Computed values

PBEsol predicts that V_F (q = 0) in KBe2BO3F2 [#155] (36-atom supercell) has a theoretical maximum gap around the Fermi energy of 4.660 eV and a theoretical E_LUMO − E_HOMO of 0.630 eV. When undoped KBe2BO3F2 (R32) is measured, the optical gap is 8.45 eV (UV absorption edge).

PBE+D3(BJ) predicts that Ta2PdSe6 [#12] has a V/N of 21 Å^3/atom.

SevenNet-0+D3(BJ) (machine-learned potential) gives V_Sn (q = 0) (site 3 of 3) in MgSn3O4 [#11] (32-atom simulation cell, with respect to the elemental phases) an energy of formation of 0.9 eV.

SevenNet-l3i5 (machine-learned potential) gives In_Al (q = 0) in InAlN2 [#166] (28-atom simulation cell, with respect to the elemental phases) an energy of formation of 3.3 eV.

PBEsol gives the (010) surface plane of NbWMo [#42] (d_slab = 9.1 Å) a density of states within about 0.2 eV of the Fermi energy of 0.860 states/eV per atom.

PET-OMat-S (machine-learned potential) gives V_P (q = 0) (site 3 of 5) in InGa3AlP5 [#160] (40-atom simulation cell, with respect to the elemental phases) an energy of formation of 3.6 eV.

MS2 gives the (001) surface plane of body-centered cubic columbium (d_slab = 19.6 Å) a density of states within about 0.2 eV of the Fermi energy of 1.254 states/eV per atom.

MACE-MPA-0 (machine-learned potential) gives Sc3Ga2AlN6 [#8] a formation energy of -1.2 eV per atom.

PBEsol predicts that the (100) surface of CuMgS2 [C2/m] (6.7 Å film) has a theoretical band gap of 0.0 eV.

LDA gives the (11-20) surface of Cs2ClI [R-3m] (10.0 Å film) a γ_surf of 0.2 J m⁻².

PBEsol predicts that V_In (q = 0) in In2AlP2Sb [#164] (24-atom simulation cell, with respect to the elemental phases) has an energy of formation of 0.7 eV.

PBE gives the (11-20) surface plane of AuAg3 [#166] (d_slab = 4.4 Å) (remark: doubtful: the k-mesh, or the interpolation on it, may be too coarse) a density of states within about 0.2 eV of the Fermi energy of 0.420 states/eV per atom.

PBE predicts that In8AsP3Sb4 [P3m1] has a formation energy of -0.1 eV per atom.

PBEsol predicts that Mg2MnB6 [#12] has a unit cell dimension a of 8.471 Å, a unit cell dimension b of 3.013 Å, a cell parameter along the c axis of 6.177 Å, a crystallographic density Dx of 3.565 g/cm³, a mean nearest-neighbour distance of 1.941 Å and a conventional unit-cell parameter β of 95.68 °.

r²SCAN predicts that SrPb3 [#221] has a density of states within about 0.4 eV of the Fermi energy of 0.406 states/eV per atom.

PBE predicts that As_Sb in CoCuInSb [#31] (with 25% arsenic) has a density of states within about 0.4 eV of the Fermi energy of 0.624 states/eV per atom.